Calculated properties

At the HSE06 level, a tin-on-gallium substitution (site 3 of 5) in AlGa5P6 in No. 156 (dopant: Sn, 20%) (remark: doubtful) shows a calculated largest energy gap near the Fermi level of 0.470 eV and a total spin moment per cell of 1 μ_B. According to PBE, a (1 1 0)-oriented Cr surface in No. 229 (4.0 Å slab) (remark: doubtful) has a surface energy σ of 3.23 J/m². Measurements on Cr (Im-3m) find a mean surface energy of 2.3 J/m² (solid-vapor, at the melting point). At the PBE level, a phosphorus-on-carbon substitution in hexagonal WC (1 out of 18) (remark: doubtful: it includes the strain energy of another functional's geometry) shows an energy of substitution of 1.11 eV. At the PBE+D2 level, Al2LiNaO4 in No. 12 (remark: doubtful: it includes the strain energy of another functional's geometry) shows a formation energy of -2.78 eV atom⁻¹. At the rev-vdW-DF2 level, a nanosheet of AlCrO2Cl2 in No. 25 (2-layer) shows a calculated band gap of 0.83 eV. According to HSEsol, Zr2SSe2Te in No. 156 has a calculated largest energy gap near the Fermi level of 0.308 eV and a calculated energy gap between occupied and unoccupied states of 0.308 eV. According to PBE, a niobium-on-zirconium substitution (site 1 of 2) in TiZr2SiO8 in No. 119 (1 out of 6) has a unit cell dimension a of 6.752 Å, a length of lattice vector c of 6.212 Å, a mean dopant–neighbour distance over the 8 closest atoms of 2.187 Å and a change in cell volume per atom of -0.707 %. According to MACE-MPA-0+D3(BJ) (machine-learned potential), WMoTe4 in Cm has a B_0 of 39 GPa. At the PBEsol level, hexagonal WSi2 in No. 180 shows a volume of 13.3 Å³ per atom. In the lab, WSi2 (I4/mmm) shows a volume of 13.48 Å³/atom (diffraction). At the PBE level, ordered Sr0.25Ca0.75O in No. 166 shows a calculated band gap of 3.47 eV. At the PBEsol+D3 level, a (11-20)-oriented slab of ordered Ga0.5Al0.5As (t_film ≈ 10 Å, surface ∥ parent {110}_cubic, outermost As → Sb) shows a conduction band minimum below the vacuum level of 4.32 eV. At the PBEsol level, SnGaAg4Cu2 in No. 38 shows a volume of 15.9 Å³ per atom. According to PBE, a neutral aluminum-on-gallium antisite (site 1 of 3) in ordered Ga1.5Al0.5O3 in No. 146 (simulation box of 40 atoms) has a mean outward relaxation of the nearest neighbours around the defect of -0.059 Å and a largest displacement of a host atom of 0.075 Å. According to AM05, 3C-SiC in F-43m has a volume of 10.3 Å³ per atom. Experiment gives SiC (F-43m) a volume of 10.35 Å³/atom (diffraction). At the PBEsol level, a neutral scandium vacancy in Ga2InScO6 in No. 146 (40-atom supercell, referenced to the pure elements) shows an E_form of 13.13 eV. According to SevenNet-0 (machine-learned potential), TiGeSi in F222 has a formation energy of -0.50 eV atom⁻¹.